AgZnBi (C2/m, No. 12), +2.4% biaxial strain in (010), no Poisson relaxation | DFT-HSE06 | DOS within ~0.2 eV of EF 0.208 states/eV per atom | E_strained − E_unstrained 7.259 meV per atom | mean in-plane stress (negative in compression) 1.991 GPa
Cs2TiI3Cl3 (Fmm2) | DFT-r2SCAN (remark: doubtful) | conduction-band effective mass 2.09 m_0
Ga4TaNb3O16 (C2), -3.6% uniaxial strain along [001], other dimensions held | GW (G₀W₀@r²SCAN) | computed band gap 5.03 eV
BaAg2ZnSn (Imm2, No. 44) | DFT-HSE06 | computed band gap 0.00 eV
Mg3Hg4Se2Te5 (R3m, No. 160), -0.8% [0001] uniaxial strain | DFT-HSE06 | mean strain normal to the load axis 0.214 %
Rb2KCrI6 (P-3m1, No. 164) | SevenNet-l3i5 (machine-learned potential) | bulk elastic modulus 5 GPa
Ni3In2Bi (P-6m2, No. 187) | DFT-PBEsol | volume per atom 17.6 Å³/atom
L12 Fe3Pt (Pm-3m), spins parallel | mBEEF | volume per atom 12.8 Å³/atom [measured: Fe3Pt (Pm-3m): volume = 12.97 Å³/atom (diffraction)]
PdS (P63/mmc), +2% biaxial strain in the (0001) plane | DFT-PBEsol (remark: without LO-TO splitting) | highest optical phonon frequency at Γ 214 1/cm [measured: unstrained PdS (tetragonal PdS, P42/m): highest zone-centre phonon = 400.1 cm⁻¹ (ceramic, 10 K, Raman scattering)]
K2NiF4-type Ca2GeO4 (I4/mmm), +1.5% biaxial strain in the (001) plane, other dimensions held | rigid-ion Morse (force field) | E_strained − E_unstrained 5.575 meV per atom | mean in-plane stress (negative in compression) 4.848 GPa
Zr2Al3 (Fdd2) | rVV10 | volume per atom 18.8 Å³/atom
ZrTe2 (R-3m, No. 166) | r²SCAN+D3(BJ) | volume per atom 32.0 Å³/atom